Calculated properties

* InGaSb2 (Pmn21): PET-MAD-S 1.6 (machine-learned potential) enthalpy of formation -0.2 eV/atom
* tetragonal lanthanum orthovanadate (I4_1/amd, #141), vanadium-site Ru, 1 in 6: r²SCAN unit cell dimension a 7.473 Å, c 6.586 Å, mean dopant–neighbour distance over the 4 closest atoms 1.816 Å, change in cell volume per atom 0.848 %
* LiY (Cmmm): r2SCAN-L density of states within about 0.4 eV of the Fermi energy 1.197 states/eV per atom
* Sn2GeSi2 (P-1, #2), Ge-site In, 1 in 6: GGA-PBEsol density of states within about 0.4 eV of the Fermi energy 0.149 states/eV per atom
* Rb2PuO2Cl4 (C2/m, #12): GGA-PBEsol unit cell dimension a 11.40 Å, lattice parameter b 7.438 Å, c 5.592 Å, interaxial angle β in the conventional cell 97.07 deg [lab value: a = 11.383, b = 7.534, c = 5.503 Å (100 K, X-ray diffraction, on the paper's own axes)]
* BaIrGe(001) slab (P2_13, #198), 6.7 Å film: vdW-DF (remark: doubtful: it includes the strain energy of another functional's geometry) surface energy per unit area 1.0 J m-2
* CaHOF (Pmn21), (100) surface, 10.6 Å film: r²SCAN calculated smallest valence-to-conduction band gap at the same k-point 4.945 eV
* Sc2RuZn4 (P4/nmm), (100) surface, 16.7 Å film: r²SCAN surface energy per unit area 1.6 J m-2
* TaRh2Al(100) slab (I4/mmm, #139), 6.1 Å film: SevenNet-l3i5 (machine-learned potential) surface energy per unit area 1.9 J m-2
* columbite titanium(IV) oxide, Ti-site Lu, 1 in 16: r²SCAN unit cell dimension a 4.586 Å, lattice parameter b 5.543 Å, c 4.934 Å, mean dopant–neighbour distance over the 6 closest atoms 2.162 Å, change in cell volume per atom 2.254 %
* Hf4Ti2SiGe3 (Amm2, #38): GGA-PBEsol density of states within about 0.4 eV of the Fermi energy 0.776 states/eV per atom, Hill-averaged shear modulus GH 97.22 GPa, VRH-averaged elastic modulus E 239.1 GPa, maximum zone-centre vibrational frequency of the computational cell 379.4 cm^-1, Hf2TiSi2–Hf2TiGe2 mixing energy (P4/mbm endmembers as reference) 0.808 meV per atom, Poisson's ratio from the Hill-averaged bulk and shear moduli 0.230
* Bi2AsS2 (C2/m, #12): r²SCAN calculated smallest valence-to-conduction band gap at the same k-point 0.590 eV
* Hf5TiNbN7 (R3m, #160): GGA-PBEsol enthalpy of formation -1.8 eV/atom
* LaRhPdP2, (100) slab, about 8 Å thick (on the ordered crystal's own axes), with Y for the outermost La: HSE workfunction 4.4 eV
* Y3Ru2In (P4/mmm, #123): HSE density of states within about 0.2 eV of the Fermi energy 0.424 states/eV per atom
* CrSnO4 (I-4m2), (100) surface, 7.6 Å film: r²SCAN valence band maximum below the vacuum level 5.8 eV
* Cr2Pd2C (R-3m, #166): r2SCAN+rVV10 density of states within about 0.2 eV of the Fermi energy 1.067 states/eV per atom
* CaMgY2 (P4mm, #99), neutral Y vacancy (next to 4 Ca and 8 Y), 32-atom cell: OFR2 density of states within about 0.4 eV of the Fermi energy 1.361 states/eV per atom
* Cd8S5Te3 (Cm), neutral S vacancy (site 2 of 5), 32-atom cell, from the pure elements: GGA-PBEsol formation energy E_f 2.8 eV
* alpha-TiCu4: HSE (remark: doubtful: it includes the strain energy of another functional's geometry) enthalpy of formation 0.0 eV/atom [lab value: TiCu4 (Pnma): formation enthalpy -27.65 kJ/mol (calorimetry)]
* K2NaInAs2 (C2/c), neutral Na interstitial, 24-atom cell, from the pure elements: LAK (remark: doubtful: it includes the strain energy of another functional's geometry) formation energy E_f 1.3 eV
* YScN2 (Pmm2, #25), N-site Sb (site 6 of 8), 1 in 16: r²SCAN unit cell dimension a 4.800 Å, lattice parameter b 4.941 Å, c 9.567 Å, mean dopant–neighbour distance over the 6 closest atoms 2.633 Å, change in cell volume per atom 8.024 %
* Ti4SnC2P (P-6m2): BEEF-vdW (remark: doubtful: it includes the strain energy of another functional's geometry) enthalpy of formation -0.9 eV/atom
* MgPbSe2(100) slab (C2/m, #12), 4.0 Å film: r²SCAN calculated smallest valence-to-conduction band gap at the same k-point 2.753 eV
* LaPtGe3(110) slab (P2/m, #10), 12.0 Å film: r2SCAN+SOC workfunction 3.7 eV
* CoNiCu2 (P-6m2, #187), Cu-site Zn (next to 6 Cu and 6 Ni), 25% Zn: r²SCAN density of states within about 0.4 eV of the Fermi energy 0.634 states/eV per atom, DOS spin polarization near EF -38.04 %, M_tot per cell 4.316 μB, largest local magnetic moment (spin contribution) 1.964 μB
* Ta8Pt (I4/mmm, #139): r²SCAN density of states within about 0.4 eV of the Fermi energy 0.788 states/eV per atom
* MgGdAg (P-62m, #189): GGA-PBEsol (remark: not the ground state) lowest optical phonon frequency at Γ (imaginary shown as negative) 63.00 cm^-1
* MnP-type vanadium(II) sulfide(010) slab, 7.9 Å film: r²SCAN surface energy per unit area 1.2 J m-2
* Ca2NiTe4O10Cl2 (P-1, #2), neutral Cl interstitial, 38-atom cell, from the pure elements: HSE (remark: doubtful: it includes the strain energy of another functional's geometry) formation energy E_f 2.5 eV
* Cu3Ga3S2O4 (P-1, #2): r²SCAN harmonic mean of the directional hole effective masses 2.227 m0
* CePd2Ge2 (I4/mmm, #139), neutral Ce vacancy, 25-atom cell: GGA-PBEsol M_tot per cell 2.797 μB, largest local magnetic moment (spin contribution) 0.588 μB